Simulation summary

With DFT (PBEsol), we obtain for FeTeSe [Pmn21] (+1.5% uniaxial strain along [010]) (remark: without LO-TO splitting) an ω_max(Γ) of 291 cm^-1. Calculations on an atomically thin sheet of SnSSe with rev-vdW-DF2 (remark: without LO-TO splitting) yield an ω_max(Γ) of 311 cm^-1. Calculations on Zr2VIr3Si3 [Amm2] with PET-OMat-S (machine-learned potential) (remark: without LO-TO splitting) yield an ω_max(Γ) of 409 cm^-1. With DFT (PBE), we obtain for scheelite-type CaMoO4 [I41/a] (remark: without LO-TO splitting) an ω_max(Γ) of 858 cm^-1. Measurements on it find a highest zone-centre phonon of 877 cm⁻¹ (Raman spectroscopy). With DFT (PBE), we obtain for In2AlN3 [P63mc] (remark: without LO-TO splitting) an ω_max(Γ) of 761 cm^-1. With DFT-LDA, we obtain for Cs2S3 [Cmc21] (remark: without LO-TO splitting) an ω_max(Γ) of 445 cm^-1. Calculations on Sn3PtS8 [R-3m] (+1.6% biaxial strain in the (0001) plane, other dimensions held) with DFT (PBEsol) (remark: without LO-TO splitting) yield an ω_max(Γ) of 336 cm^-1. Calculations on MoNiSi [F-43m] with DFT (PBE) (remark: without LO-TO splitting) yield an ω_max(Γ) of 284 cm^-1. Calculations on Al4SbAs3 [P-43m] with PET-OMAD-S+D3(BJ) (machine-learned potential) (remark: without LO-TO splitting) yield an ω_max(Γ) of 386 cm^-1. With DFT (PBEsol), we obtain for HfGe2SiO8 [P3m1] (remark: without LO-TO splitting) an ω_max(Γ) of 1130 cm^-1. With DFT (PBE), we obtain for Ba2SrTi3O9 [Pmm2] (remark: without LO-TO splitting) an ω_max(Γ) of 712 cm^-1. With DFT (PBEsol), we obtain for 2H-InAs (+1.5% shear strain between [1-100] and [11-20]) (remark: without LO-TO splitting) an ω_max(Γ) of 218 cm^-1. Experiment gives InAs (P63mc) a highest zone-centre phonon of 217.2 cm⁻¹ (nanostructure, 78 K, Raman scattering).